Simulation summary

Sn$_4$ZnCuO$_{10}$ (Amm2) / MACE-MPA-0 (machine-learned potential) / formation enthalpy -1.55 eV atom⁻¹
Cl5Cs3Zn (I4/mcm, no. 140), uniaxial strain ε = +1.5% along [100] / PBEsol / calculated direct gap E$_g$,dir 4.367 eV
Hg$_2$SSe (P3m1), under uniaxial strain of +2% in the [0001] direction, other dimensions fixed / PBEsol / softest optical mode frequency at q = 0 (negative if unstable) 23.14 cm^-1
KBiF4 (Cmmm, orthorhombic) / RPBE (remark: without LO-TO splitting) / top zone-centre optical mode 438 cm^-1
MoSeS (molybdenum sulfide selenide) (P-3m1), ε$_{biax}$ = +2.4% in the (0001) plane / GW (G₀W₀@LDA) (remark: doubtful: the step to a band edge, which was taken from another method's bands, may not hold here) / calculated band gap E$_g$ 1.06 eV; vs measured: MoSeS (P3m1): optical gap 1.68 eV (film, 1 layer, photoluminescence)
Zr$_3$SrBa$_2$O$_9$ (P-3m1) / rigid-ion Morse (force field) / average volume per atom 14.6 Å³/atom
TiVSi$_2$ (Cmmm) / PET-MAD-S 1.6 (machine-learned potential) / G$_{Hill}$ 65.50 GPa / E$_{VRH}$ 171.0 GPa / ν$_H$ 0.305 / polycrystalline longitudinal elastic wave velocity v$_l$ 7.022 km/s / transverse acoustic velocity v$_T$ in polycrystalline form 3.719 km/s / θ$_D$ from elastic constants 518.6 K
HfSi$_2$C$_3$ (P3m1) / LDA / electron effective mass m* 0.69 mₑ
Sn$_2$MoSe$_6$ (C2/m), same cell size and shape as MoSn$_2$S$_6$ / r²SCAN+rVV10 / electronic density of states near the Fermi level (within about 0.2 eV) 0.317 states/eV per atom / spin polarization P close to the Fermi level 22.13 % / largest local spin magnetic moment μ$_{spin}$ 1.173 μB
dhcp aluminum, initialized in the P63/mmc phase / PBE / electronic density of states near the Fermi level (within about 0.2 eV) 0.411 states/eV per atom / average band velocity magnitude at E$_F$ 13.03 10⁵ m/s / G$_{Hill}$ 27.71 GPa / E$_{VRH}$ 74.27 GPa / energy relative to fcc 14.13 meV atom⁻¹; vs measured: Al (Fm-3m): shear modulus 27 GPa (99.5% pure), Young's modulus 69 GPa (wire)
Hg$_3$Ba (Pm-3m) / PBEsol+D3(BJ) / electronic density of states near the Fermi level (within about 0.2 eV) 0.900 states/eV per atom
CuSrOS (Pmmm) / PBE / average band velocity magnitude at E$_F$ 5.130 10⁵ m/s
GeTe (germanium monotelluride), two-dimensional structure, biaxial in-plane strain ε = -1% / HSE06@PBE / electron affinity χ 3.16 eV
Ag$_2$KPS$_4$ (I-42m), at p = 6 GPa / HSE06@PBE / calculated band gap E$_g$ 2.00 eV; vs measured: Ag2KPS4 (I-42m) at ambient pressure: optical gap 2.92 eV (at an unstated temperature, from a Tauc plot)
zinc blende beryllium selenide, uniaxially strained by -3.6% along [111] / PET-MAD-S 1.6+D3(BJ) (machine-learned potential) / average volume per atom 16.5 Å³/atom
W$_2$Ti$_2$CN (I-4m2) / LDA / average volume per atom 12.1 Å³/atom
hexagonal gallium(II) sulfide, +4.5% biaxial strain parallel to (0001), zero out-of-plane strain / LDA / softest optical mode frequency at q = 0 (negative if unstable) 11.22 cm^-1
rutile magnesium fluoride (P4$_2$/mnm) / PBEsol / C$_{33}$ 195.6 GPa / C$_{44}$ 51.93 GPa / ν$_H$ 0.280 / polycrystalline longitudinal elastic wave velocity v$_l$ 7.260 km/s / transverse acoustic velocity v$_T$ in polycrystalline form 4.014 km/s / θ$_D$ from elastic constants 599.2 K; vs measured: C33 201 GPa (single crystal), C44 55.4 GPa (single crystal), Poisson's ratio 0.269, longitudinal speed of sound 7.4 km/s (rutile, polycrystal), transverse speed of sound 4.14 km/s (rutile, polycrystal), Debye temperature 535 K (tetragonal, single crystal)
BiNbLi$_2$O$_6$ (R3) / PBEsol (remark: doubtful) / hole effective mass (harmonic mean over directions) 2.054 mₑ
MnK$_2$C$_2$O$_6$ (Fdd2) / PBE+U / largest local spin magnetic moment μ$_{spin}$ 4.620 μB
AsK4PZn (R3m, no. 160), uniaxial strain ε = -1.5% along [11-20] / PBE0@PBE / calculated direct gap E$_g$,dir 2.195 eV
W3Mo5N8 (P3m1), +1.6% uniaxial strain along [0001] / r2SCAN / cell parameter a 2.840 Å / unit-cell edge length c 23.34 Å / calculated density 11.65 g/cm^3 / ⟨d$_{NN}$⟩ 2.161 Å / shortest N–X distance (X in the first shell) 2.128 Å / maximum distance from N to its first-shell neighbors 2.282 Å
LiInO$_2$ (lithium indium oxide) (P4$_1$2$_1$2) / SevenNet-0+D3(BJ) (machine-learned potential) / bulk modulus B 67 GPa
Hf$_3$SSe$_5$ (P3m1) / LDA (remark: doubtful: the gap is so narrow that the bands may be inverted) / hole effective mass (harmonic mean over directions) 0.243 mₑ